DFT (r2SCAN) gives MnAl2O4 spinel [Fd-3m] (-1.6% biaxial strain in the (001) plane) an average volume per atom of 10 A^3/atom.
DFT (PBE) predicts that Ag4AsI [I4/mmm] has an average volume per atom of 24 A^3/atom.
rev-vdW-DF2 predicts that ScGe2SbTe5 [P3m1] has a me* of 0.26 m_0.
PET-OMat-S (machine-learned potential) gives TaW2N3 [R32] a c44 of 135.4 GPa, a ν (Hill average) of 0.293, a polycrystalline longitudinal elastic wave velocity vl of 6.059 km s⁻¹, an aggregate shear-wave velocity VS of 3.278 km s⁻¹ and an elastic-constant Debye temperature TD of 496.0 K.
DFT (PBE) predicts that InGaSb2 [P3m1] has an average volume per atom of 33 A^3/atom.
DFT (PBEsol) gives Zn4ZrP2As2 [P4/mmm] (biaxially strained by -1% in the (001) plane) a strain along the (001) plane normal of 0.590 %.
DFT (PBE) gives NiAs-type platinum monobismuthide [P63/mmc] an average volume per atom of 24 A^3/atom. As measured, PtBi (P63/mmc) has a volume of 22.13 Å³/atom (diffraction).
DFT (PBE) gives chromium(III) nitride [P-6m2] (biaxially strained by -1.2% in the (11-20) plane) an average volume per atom of 8 A^3/atom. Experimentally, unstrained CrN (Fm-3m) has a volume of 8.92 Å³/atom (diffraction).
DFT (PBEsol) predicts that a free-standing 2D crystal of BiSbTe3 (uniaxial strain of -0.75% in the sheet plane, transverse to the shortest primitive vector) has an electron affinity of 4.3 eV.
DFT (r2SCAN) predicts that YLaAl2Si2 [Imm2] (remark: doubtful) has an electronic density of states near the Fermi level (within about 0.2 eV) of 0.138 states/eV per atom.
DFT (PBE) gives 6H-ZnS [P63mc] (-4.5% uniaxial strain along [0001], other dimensions held) a static k value of 9. As measured, unstrained ZnS (phase not stated) has a static permittivity of 8.32.
DFT (r2SCAN) predicts that Ga2NAs [P3m1] (-1.2% biaxial strain in the (0001) plane) has an electronic density of states near the Fermi level (within about 0.2 eV) of 0.124 states/eV per atom.
DFT (PBE) gives NaLaSn2O6 [Fm-3m] (remark: doubtful) an average volume per atom of 14 A^3/atom.
PBE0@PBE gives K2TaNbO6 [R3m] (biaxially strained by -1.5% in the (11-20) plane) a calculated bandgap energy of 4.5 eV. When unstrained KTa0.5Nb0.5O3 (alloy) is measured, the band gap is 3.6 eV.
optB88-vdW predicts that TaSnS3Te [P3m1] has a calculated bandgap energy of 0.0 eV.
MACE-MPA-0 (machine-learned potential) predicts that ScGa2AlN4 [Cm] has an enthalpy of formation of -0.8 eV per atom.
MACE-MPA-0 (machine-learned potential) predicts that TiFe2Pd [P4mm] has an arithmetic mean of the Voigt and Reuss shear moduli of 50.51 GPa, an E_Hill of 136.2 GPa, a c11 of 184.0 GPa, a c12 of 135.1 GPa, a c13 of 127.5 GPa and a c33 of 196.2 GPa.
PBE+D3(BJ) gives WMoN2Br2 [P-6m2] (in the unit cell of WMoN2Cl2) an electronic density of states near the Fermi level (within about 0.2 eV) of 0.639 states/eV per atom.
GFN1-xTB (tight binding) gives HfTi3O8 [P-4m2] (+2.25% [110]/[001] shear strain) (remark: doubtful: the cells may differ in a second way, such as a distortion that only some of them made, so their differences needn't come from the stated change) a calculated minimum vertical band gap of 2.006 eV.
DFT (PBEsol) predicts that Hf3TaC4 [Pm-3m] has a ν (Hill average) of 0.202, a polycrystalline longitudinal elastic wave velocity vl of 6.444 km s⁻¹, an aggregate shear-wave velocity VS of 3.939 km s⁻¹ and an elastic-constant Debye temperature TD of 568.3 K.
DFT (PBE) predicts that Fe5Co [P-3m1] has a theoretical density of 8.540 g/cm^3, a mean nearest-neighbour (NN) spacing of 2.466 Å, an a of 2.487 Å, a c-axis length of 12.27 Å and a ⟨d⟩ from the Co site to its 12 NNs of 2.495 Å.
hybrid DFT (HSE06) gives zirconium triselenide [P21/m] a calculated minimum vertical band gap of 1.398 eV.
PET-OMAD-S (machine-learned potential) gives InSbPAs [Pmm2] (remark: without LO-TO splitting) a highest optical phonon frequency at Γ of 180 cm⁻¹.
PBE+D3(BJ) gives HfTi4Se10 [P-3m1] (biaxially strained by -0.75% in the (0001) plane) an a of 3.508 Å, a c-axis length of 29.51 Å, a theoretical density of 6.125 g/cm^3, a mean nearest-neighbour (NN) spacing of 2.563 Å, a smallest first-neighbour distance of hafnium of 2.630 Å and a first-shell Hf bond distance (max.) of 2.630 Å.
DFT (PBEsol) predicts that NaLiNb2O6 [R3] (+2.25% [0001]/[11-20] shear strain) has an orientationally averaged effective hole mass (harmonic average) of 2.872 m_0, a strain-induced change in total energy of 0.820 meV per atom and a shear stress of 1.044 GPa.
HSEsol gives HgSnCO [R3m] a calculated minimum vertical band gap of 0.228 eV.
PET-OMAD-S (machine-learned potential) predicts that In3GaO6 [R3] (biaxially strained by +1.2% in the (0001) plane) has an average volume per atom of 12 A^3/atom.
DFT (PBE) gives ScCu2GaO4 [P-3m1] (biaxially strained by +3% in the (0001) plane) (remark: doubtful) an orientationally averaged effective hole mass (harmonic average) of 3.091 m_0 and a strain-induced change in total energy of 14.70 meV per atom.
DFT (PBE) predicts that Sc2AlN3 [P-3m1] has a static k value of 40.
DFT (PBE) gives Cs2Pb2Cl3I3 [P-4m2] (under 6 GPa pressure) a calculated bandgap energy of 1.4 eV.
PET-MAD-S 1.6 (machine-learned potential) predicts that CaMg2Bi2 [P-3m1] (ε_[0001] = +1.5%, uniaxial) (remark: without LO-TO splitting) has a highest optical phonon frequency at Γ of 227 cm⁻¹.
LDA (VWN) gives Si3H [P-3m1] (+2% biaxial strain in the (0001) plane) a calculated minimum vertical band gap of 0.937 eV.